Calculated properties

orthorhombic CoTaMo₄ (Cmmm, orthorhombic) | r²SCAN | mean atomic volume: 15.4 Å³ per atom
monoclinic V₅Pd (C2/m, monoclinic), -1.5% biaxial strain in the (001) plane | HSE06 | mean atomic volume: 13.0 Å³ per atom
tetragonal potassium hexafluorotantalate (KTaF₆) (P4₂/mcm, tetragonal) | HSE06 | enthalpy of formation: -3.41 eV/atom
tetragonal USbBi (P4/nmm, tetragonal), +2.4% biaxial strain in the (001) plane | LDA+SOC | average DOS within approximately ±0.4 eV of the Fermi level: 1.804 states/eV per atom | largest single-site spin moment (m_max): 1.499 μB | largest absolute orbital contribution to an atom's magnetic moment: 2.884 μB
hexagonal palladium silicide (Pd₂Si) (P6₃/mmc, hexagonal) | r²SCAN | mean atomic volume: 14.2 Å³ per atom [experiment: Pd2Si (P-62m): volume 13.94 Å³/atom (diffraction)]
rhombohedral MnFe₂Al₄ (R-3m, rhombohedral), at 15 GPa | PET-OMat-S (machine-learned potential) | mean atomic volume: 12.3 Å³ per atom
tetragonal VNi₂ (I4/mmm, tetragonal) | r²SCAN | mass per unit volume: 8.255 g/cm^3 | average nearest-neighbour interatomic distance: 2.449 Å | unit-cell edge length a: 2.982 Å | c-axis length: 7.614 Å | ⟨dNN⟩ (V site, 10-fold coordination): 2.472 Å
orthorhombic LiMnSbO (Pmma, orthorhombic) | PBEsol+DMFT | largest persistent d-electron local moment in the paramagnet: 3.847 μB | largest instantaneous d-shell magnetic moment: 3.996 μB
rhombohedral Mg₂PbHg₄Se₇ (R3m, rhombohedral) | r²SCAN | enthalpy of formation: -0.60 eV/atom
orthorhombic BaSrZr₂O₆ (Pmma, orthorhombic), Pmma order with 33% unlike pairs | MACE-MPA-0 (machine-learned potential) | energy relative to the ordered Imm2 structure: -0.245 meV atom⁻¹
hexagonal BaFe₄O₇ (P6₃/m, hexagonal) | vdW-DF (remark: not the ground state) | net spin moment: 1.38 μ_B/atom
Mo2S2SeTe (P3m1), -2% biaxial strain in the (0001) plane | GW (G₀W₀@PBE) | calculated min. direct gap: 1.683 eV